When orthorhombic PaRbF6 (space group Cmme) is calculated with r2SCAN+rVV10, the volume is 17.5 Å³/atom. Experimentally, it has a volume of 17.73 Å³/atom (diffraction).
We ran DFT (PBE) on CeFeAu6 (space group Fm-3m) and found that its volume is 19.3 Å³/atom.
When monoclinic CoF3 (space group C2/m) is calculated with r2SCAN+U, the volume is 14.9 Å³/atom. In the lab, CoF3 (R-3c) shows a volume of 12.09 Å³/atom (diffraction).
We ran r2SCAN meta-GGA on orthorhombic CuRhCe (space group Pnma) and found that its volume is 18.3 Å³/atom.
When tetragonal Bi2CdCa (space group I4/mmm) is calculated with r2SCAN+rVV10, the volume is 28.8 Å³/atom.
We ran r2SCAN+U+rVV10 on orthorhombic InNiCl3 (space group Pnma) and found that its volume is 22.8 Å³/atom.
We ran r2SCAN+rVV10 on orthorhombic K5RbO2Cl2 (space group Amm2) and found that its volume is 26.8 Å³/atom.
When cubic CdRhSm2 (space group Fm-3m) is calculated with DFT (PBE), the volume is 24.3 Å³/atom.
We ran r2SCAN meta-GGA on orthorhombic Al2PdCa (space group Cmcm) and found that its volume is 20.0 Å³/atom.
We ran r2SCAN meta-GGA on triclinic RuAg3O4 (space group P-1) and found that its volume is 13.5 Å³/atom. When RuAg3O4 (P4122) is measured, the volume is 13.28 Å³/atom (293 K, diffraction).
When hexagonal Ag4GeTe3 (space group P63/mmc) is calculated with DFT (PBE), the volume is 25.8 Å³/atom.
When tetragonal UCs2O4 (space group I4/mmm) is calculated with DFT (PBE), the volume is 21.5 Å³/atom.
We ran r2SCAN meta-GGA on Mg2Pt2Zn (space group I4/mmm) and found that its volume is 15.8 Å³/atom.
We ran r2SCAN+rVV10 on tetragonal NiMn2P (space group P4/nmm) and found that its volume is 11.5 Å³/atom.
When Cs3Mn4F16 (space group P-1) is calculated with r2SCAN+U, the volume is 17.2 Å³/atom.
When La3Mn2Al3O12 (space group R3) is calculated with r2SCAN meta-GGA, the volume is 10.7 Å³/atom.